Calculated properties

Task: estimate the PBE0 result for GaP.
Answer: calculated largest energy gap near the Fermi level 3.061 eV and calculated energy gap between occupied and unoccupied states 3.061 eV
As measured, it has a band gap of 2.24 eV (300 K).

Q: What does DD-r2SCANH give for a substitutional bismuth impurity at the tellurium site (Bi_Te) in Cs₂I₄Te (space group I4/mmm) (substituted fraction x = 1/4)?
A: The calculated largest energy gap near the Fermi level is 3.076 eV, the calculated energy gap between occupied and unoccupied states is 3.076 eV, the net spin magnetization integrated over the cell is 1 μB and the max. atomic spin moment ms is 0.434 μB.

Q: What does ωB97X give for PdSe6Br2 (space group P-1)?
A: The calculated largest energy gap near the Fermi level is 6.099 eV and the calculated energy gap between occupied and unoccupied states is 6.099 eV.

Q: What does r2SCAN+D3(BJ)-ATM give for In2Al3N5 (space group R3m)?
A: The calculated largest energy gap near the Fermi level is 1.399 eV and the calculated energy gap between occupied and unoccupied states is 1.399 eV.

Q: What does HSE06+D3(BJ) give for a neutral gallium vacancy (V_Ga) (next to 1 Ga and 3 Se) in Ga₂SeTe (space group P6̄m2) (32-site supercell)?
A: The calculated largest energy gap near the Fermi level is 0.524 eV and the calculated energy gap between occupied and unoccupied states is 0.000 eV.
Measurements on GaTe0.5Se0.5 (alloy, monoclinic, C2/m) find a band gap of 1.8 eV (nanostructure, photoluminescence).

Task: estimate the GGA-PBEsol result for a substitutional ruthenium impurity at the strontium site (Ru_Sr) in O₄SnSr₂ (space group P4₂/ncm) (substituted fraction x = 1/8).
Answer: calculated largest energy gap near the Fermi level 0.656 eV and calculated energy gap between occupied and unoccupied states 0.091 eV
When undoped O4SnSr2 (Cmce) is measured, the optical gap is 4.6 eV (roughly, at an unstated temperature, by optical absorption).

Q: What does DSH give for Ge substituting for As in Ag2AlAsS4 (space group P1) (1 in 4) (remark: doubtful)?
A: The calculated largest energy gap near the Fermi level is 0.894 eV and the calculated energy gap between occupied and unoccupied states is 0.894 eV.

Q: What does DD-r2SCANH give for a neutral hafnium vacancy (V_Hf) in HfI₄ (space group P1̄) (30-site supercell)?
A: The calculated largest energy gap near the Fermi level is 1.767 eV and the calculated energy gap between occupied and unoccupied states is 1.767 eV.

Q: What does r2SCAN+D3(BJ)-ATM give for a substitutional sulfur impurity at the tellurium site (S_Te) in K₂Na₂SeTe (space group P4mm) (substituted fraction x = 1/8)?
A: The calculated largest energy gap near the Fermi level is 2.591 eV and the calculated energy gap between occupied and unoccupied states is 2.591 eV.

Task: estimate the HSE12 result for a neutral S vacancy (site 3 of 7) in Mo4S7Te (space group P3m1) (36-atom cell).
Answer: calculated largest energy gap near the Fermi level 0.402 eV and calculated energy gap between occupied and unoccupied states 0.402 eV

Q: What does HSE give for a substitutional arsenic impurity at the selenium site (As_Se) (next to 3 Cr and 1 Mn) in AlCr₃Mn₂Se₈ (space group R3̄m) (substituted fraction x = 1/16)?
A: The calculated largest energy gap near the Fermi level is 0.777 eV, the calculated energy gap between occupied and unoccupied states is 0.000 eV, the net spin magnetization integrated over the cell is 37 μB and the max. atomic spin moment ms is 4.431 μB.

Q: What does TASK give for MoSTe (space group Pnma)?
A: The calculated largest energy gap near the Fermi level is 1.125 eV and the calculated energy gap between occupied and unoccupied states is 1.125 eV.

Task: estimate the HSE result for a substitutional phosphorus impurity at the germanium site (P_Ge) in CdGeRb₂ (space group Cmcm) (substituted fraction x = 1/8).
Answer: calculated largest energy gap near the Fermi level 0.448 eV and calculated energy gap between occupied and unoccupied states 0.000 eV

Task: estimate the GW (G0W0@r2SCAN) result for Ca substituting for Ba in Ba4O3 (space group P-43m) (1 in 16).
Answer: calculated largest energy gap near the Fermi level 0.868 eV and calculated energy gap between occupied and unoccupied states 0.213 eV

Q: What does HISS give for monoclinic InO₄V (space group C2/m)?
A: The calculated largest energy gap near the Fermi level is 5.534 eV and the calculated energy gap between occupied and unoccupied states is 5.534 eV.

Task: estimate the r2SCAN+rVV10 result for Pt₂S₈SnTi (space group P3m1).
Answer: calculated largest energy gap near the Fermi level 0.239 eV and calculated energy gap between occupied and unoccupied states 0.239 eV

Q: What does HSE give for a substitutional tin impurity at the cobalt site (Sn_Co) in Co₃CrMg₂S₈ (space group R3̄m) (substituted fraction x = 1/6) (remark: not the ground state)?
A: The calculated largest energy gap near the Fermi level is 0.910 eV, the calculated energy gap between occupied and unoccupied states is 0.000 eV, the net spin magnetization integrated over the cell is 7 μB and the max. atomic spin moment ms is 3.003 μB.

Q: What does RS-DDH give for BeCu2SiS4 (space group I-42m)?
A: The calculated largest energy gap near the Fermi level is 2.770 eV and the calculated energy gap between occupied and unoccupied states is 2.770 eV.

Task: estimate the HSE result for a substitutional arsenic impurity at the selenium site (As_Se) (site 3 of 3) in Sb₂Se₃ (space group P2₁/m) (substituted fraction x = 1/24) (remark: doubtful: the cells may differ in a second way, such as a distortion that only some of them made, so their differences needn't come from the stated change).
Answer: calculated largest energy gap near the Fermi level 0.718 eV
Measurements on undoped Sb2Se3 (Pnma) find a band gap of 1.15 eV.

Task: estimate the HSE result for a substitutional antimony impurity at the selenium site (Sb_Se) in Ag₂GaInSe₂Te₂ (space group C2) (substituted fraction x = 1/8).
Answer: calculated largest energy gap near the Fermi level 0.485 eV, calculated energy gap between occupied and unoccupied states 0.485 eV, net spin magnetization integrated over the cell 1 μB and max. atomic spin moment ms 0.377 μB

Task: estimate the HSE12 result for In₃ScSe₆Y₂ (space group C2/m).
Answer: calculated largest energy gap near the Fermi level 1.168 eV and calculated energy gap between occupied and unoccupied states 1.168 eV

Task: estimate the r²SCAN result for Ba₂O₆TiZr (space group Fm3̄m).
Answer: calculated largest energy gap near the Fermi level 2.808 eV and calculated energy gap between occupied and unoccupied states 2.808 eV
As measured, Ba2O6TiZr (alloy, Pm-3m) has a band gap of 3.3 eV (diffuse reflectance).

Task: estimate the DD-PBE0 result for a substitutional selenium impurity at the sulfur site (Se_S) (next to 3 Mg and 3 Pb) in MgPb₂S₃ (space group P3̄m1) (substituted fraction x = 1/12).
Answer: calculated largest energy gap near the Fermi level 0.786 eV and calculated energy gap between occupied and unoccupied states 0.786 eV

Task: estimate the HSE result for Ag substituting for Ca in Ca2WO5 (space group C2) (1 in 8).
Answer: calculated largest energy gap near the Fermi level 2.538 eV, calculated energy gap between occupied and unoccupied states 2.201 eV, net spin magnetization integrated over the cell 1 μB and max. atomic spin moment ms 0.455 μB